Formula & Space group & Case & Method & Volume [Å³/atom] & expt. \\
\hline
CuPt-ordered In$_{2}$PAs & - & biaxial ε$_{∥}$ = -1.5%, (10$\bar{1}$0) plane & DFT-r2SCAN & 26.6 & - \\
CsCl-type RuSi & - & biaxial ε$_{∥}$ = -1.5%, (110) plane & DFT-r2SCAN & 12.2 & - \\
barium tin titanium oxide (Ba$_{2}$SnTiO$_{6}$) & P4mm, no. 99 & - & DFT-PBE & 13.9 & - \\
Ba2SrCaTi4O12 & I4/mmm & -1% biaxial strain in the (110) plane & rigid-ion Morse (force field) & 12.2 & - \\
A-type Lu2O3 & P-3m1 & -0.75% biaxial strain in the (0001) plane & DFT-PBEsol & 12.5 & unstrained Lu2O3 (I213): volume 14.02 Å³/atom (diffraction) \\
zirconium vanadium ruthenium silicide (Zr$_{2}$VRu$_{3}$Si$_{3}$) & Amm2, no. 38 & uniaxially strained by -3% along [100] & DFT-PBEsol & 14.7 & - \\
Pb2CdS2Se & P3m1 & - & PBE+U & 25.7 & - \\
Y2TaNbO8 & C2 & -1% biaxial strain in the (001) plane & DFT-PBEsol & 11.9 & - \\
intermetallic PdAuSn$_{8}$ & C222, no. 21 & uniaxially strained by -1.6% along [010] & DFT-PBEsol & 24.0 & - \\
SbNbN2Cl2 & R3m & - & PBE+D3(BJ) & 17.4 & - \\
tin cadmium zinc oxide (SnCdZn$_{2}$O$_{4}$) & Pm, no. 6 & - & DFT-PBE & 14.4 & - \\
magnesium zinc oxide (MgZnO$_{2}$) & Pmn2$_{1}$, no. 31 & uniaxially strained by -1% along [010] & DFT-PBE & 12.2 & - \\
tungsten molybdenum oxide (WMoO$_{6}$) & P4mm, no. 99 & at 9 GPa & DFT-PBE & 13.5 & - \\
sodium iron arsenide (NaFeAs) & P4/nmm, no. 129 & - & MACE-MPA-0 (machine-learned potential) & 16.7 & - \\
intermetallic Cu$_{3}$Al$_{5}$ & Pm, no. 6 & - & EAM (force field) & 15.0 & - \\
WV3SeTe7 & Pm & - & r²SCAN+rVV10 & 24.2 & - \\